Simulation summary

When La8Ge5Bi (I-4) is calculated with DFT-PBEsol, the volume is 29 Å³ per atom.
When CuHg2AlS4 (I-4) is calculated with r2SCAN+rVV10, the bulk modulus is 75 GPa.
When the (10-14) BiRbTe2 surface (R-3m, no. 166) (atoms: as cut) is calculated with band alignment in G0W0 (on r2SCAN's bands), the ionisation energy by G0W0 is 5.75 eV and the electron affinity by G0W0 is 3.98 eV.
When AlGa2N3 (Imm2, no. 44) is calculated with DFT-HSE06, the calculated least direct gap is 3.77 eV, the calculated band gap with spin-orbit coupling is 3.77 eV, the density is 5.23 g/cm³ and the energy above competing phases is 15 meV/atom. Experiment gives AlGa2N3 (alloy, P63mc) a band gap of 4.09 eV (film, photoluminescence peak).
We ran DFT-r2SCAN on Li2CuPS4 (I-4) and found that its volume is 19 Å³ per atom.
When the (001) C2Cr2V surface (Cmcm, no. 63) (non-spin-polarized) is calculated with r2SCAN+rVV10, the work function is 4.0 eV.
When the (010) AuBr3Tl surface (Cmc21, no. 36) is calculated with r2SCAN+rVV10, the work function is 6.0 eV.
When the (0001) Gd3InO6 surface (R-3, no. 148) is calculated with DFT-r2SCAN (remark: may be polar), the surface energy is 1.4 J/m².